Simulation summary

In2MgSe2Te2 (C2, No. 5) by SevenNet-0 (machine-learned potential) => bulk modulus 23 GPa
BHgMg2N3 (I4/mmm, No. 139) by DFT-LDA => formation energy -0.73 eV per atom
BaInCuS3 (Cmcm) by PET-OMAD-S (machine-learned potential) => volume 21.4 Å³ per atom
B4Cu2Mo (Immm, No. 71) by r²SCAN => volume 8.9 Å³ per atom
Ca3Ge6Mg (Pm, No. 6) by PET-OMat-S (machine-learned potential) => formation energy -0.25 eV per atom
CdHgSe2 (P3m1, No. 156) by HSE => calculated band gap 0.47 eV
BiAsTe (Pnma) by r²SCAN => volume 31.6 Å³ per atom
Ge4Si3Sn3 (Imm2, No. 44), (001) plane strained biaxially by +1.5% by GFN1-xTB (tight binding) => volume 26.3 Å³ per atom
InLiO2 (P63/mmc) by DFT-LDA => calculated smallest direct gap 1.929 eV
γ-GaSe (R3m), +0.5% uniaxial strain along [11-20] by HLE17 => calculated smallest direct gap 1.473 eV [measured: unstrained GaSe (R3m): band gap 2.0 eV]
FeLiNbSn (F-43m, No. 216), (001) plane strained biaxially by -0.5% by GGA-PBEsol => energy relative to the unstrained cell 0.689 meV/atom, mean in-plane stress, positive in tension -1.401 GPa
delta-AuSn (P63/mmc), -1.5% uniaxial strain along [0001] by r²SCAN => volume 22.8 Å³ per atom [measured: unstrained AuSn (P63/mmc): volume 22.35 Å³/atom (diffraction)]